Simulation summary

Formula  Space group  System  Method  Remark  Result  lab value
TaWAl6  C2/m  -  PET-MAD-S 1.6 (machine-learned potential)  without LO-TO splitting  highest zone-center phonon frequency 382 cm-1  -
TiO2(B)  C2/m  -  GFN1-xTB (tight binding)  doubtful  hole mass (harmonic mean over directions) 3.048 m_e  TiO2 (anatase, I41/amd): hole mass = 0.8 m_e
MoReSe4  P-6m2  -  rVV10  -  density of states within about 0.2 eV of the Fermi level 0.605 states/eV per atom  -
SiC  C2/c  -  DFT-LDA  -  computed band gap 0.00 eV  SiC (2H, P63mc): band gap = 3.3 eV
InBN2  P3m1  -  PET-OMat-S (machine-learned potential)  doubtful: the cell is unstable against strain in DFT  elastic constant C11 -74.39 GPa; elastic constant C12 400.4 GPa; elastic constant C13 101.5 GPa; elastic constant C33 491.8 GPa; elastic constant C44 42.63 GPa  -
CaGa2P2  P63/mmc  pressure: 3 GPa  WC  without LO-TO splitting  highest zone-center phonon frequency 341 cm-1  -
VP  Fm-3m  -  GGA-PBE  doubtful  density of states within about 0.2 eV of the Fermi level 1.107 states/eV per atom; mean Fermi velocity 3.981 10⁵ m/s  -
HfTi3Si8  C222  +1% biaxial strain in the (001) plane  SevenNet-l3i5 (machine-learned potential)  -  energy relative to the unstrained cell 2.528 meV/atom; mean in-plane stress, positive in tension 2.724 GPa  -
GaB2N2P  P3m1  -  r²SCAN+D4  -  volume 9.4 Å³/atom  -
Fe2SSe  P21/m  -  GGA-PBE  -  density of states within about 0.4 eV of the Fermi level 0.651 states/eV per atom; largest spin moment on one atom 2.609 μB  -
hexagonal antiperovskite NaBa3N  -  -  DFT-LDA  -  density of states within about 0.2 eV of the Fermi level 0.813 states/eV per atom  -
Ge3Si  R3m  +2.4% biaxial strain in the (11-20) plane  SevenNet-0 (machine-learned potential)  -  lowest optical phonon at the zone centre (negative if imaginary) 72.63 cm⁻¹  -
HgZrN2  R-3m  -  GGA-PBE  -  computed band gap 0.20 eV  -
Sn3GeTe4  Pm-3m  -  GGA-PBE  -  formation energy -0.21 eV/atom  -
La3ReO8  Cmcm  sheared by +2.25% between the [010] and [100] axes  GGA-PBEsol  -  computed smallest direct gap 1.847 eV  -
Cu2GaAlSe4  I-4  -  WC  doubtful: it includes the strain energy of another functional's geometry  formation energy -0.54 eV/atom  -
Sn3SiO8  P2/m  -  GGA-PBE  -  hole mass (harmonic mean over directions) 1.675 m_e  -
B2 CoFe  Pm-3m  ε = -3% along [110], all other strain components zero  GGA-PBE  without LO-TO splitting  highest zone-center phonon frequency 265 cm-1  -
Sn2SeTe  Amm2  under biaxial strain of +1.5% in the (001) plane  rev-vdW-DF2  -  energy relative to the unstrained cell 4.410 meV/atom; mean in-plane stress, positive in tension 1.667 GPa  -
α-WSi2  -  under biaxial strain of -3.6% in the (001) plane  GGA-PBEsol  -  density of states within about 0.2 eV of the Fermi level 0.112 states/eV per atom; energy relative to the unstrained cell 62.70 meV/atom; mean in-plane stress, positive in tension -21.98 GPa  -
TaW2MoN4  P-3m1  -  GGA-PBE  -  density of states within about 0.2 eV of the Fermi level 0.427 states/eV per atom  -
AgAsO3  R3m  -  GGA-PBEsol  -  density 5.485 g/cm³; mean distance to the nearest neighbour 1.818 Å; lattice constant a 5.658 Å; mean distance from the As site to its 3 nearest neighbours 1.671 Å  -
Fe5Mo3  Im-3m  under biaxial strain of +2.4% in the (111) plane  EAM (force field)  -  energy relative to the unstrained cell 17.44 meV/atom; mean in-plane stress, positive in tension 8.656 GPa  -
Pb2P2S7  C2  -0.5% uniaxial strain along [001]  GGA-PBEsol  -  volume 23.9 Å³/atom  -
Sc3BN4  R-3m  -  r²SCAN  -  volume 9.9 Å³/atom  -
Mo4FeNiB4  C2/m  -  SevenNet-l3i5 (machine-learned potential)  -  lowest optical phonon at the zone centre (negative if imaginary) 140.6 cm⁻¹  -
TaWTe4  P-6m2  -  LAK  doubtful: it includes the strain energy of another functional's geometry  formation energy -0.11 eV/atom  -
RhCu2Al2  R3m  -  SevenNet-l3i5 (machine-learned potential)  -  bulk modulus 148 GPa  -
t-Se  -  under biaxial strain of -1% in the (0001) plane  r²SCAN+D3(BJ)  -  volume 26.6 Å³/atom  unstrained Se (P3121): volume = 27.26 Å³/atom (diffraction)
stishovite (SiO2)  P42/mnm  -  DFT-LDA  -  energy relative to the C2/c structure -126.7 meV/atom  -
InGa2Al3As6  Pm  -  GGA-PBEsol  -  mean electron effective mass 0.06 m_e  -
Li2GaVO4  C2/m  using the Li2GaAlO4 cell parameters  DFT-LDA  -  net magnetic moment 0.25 μB/atom  -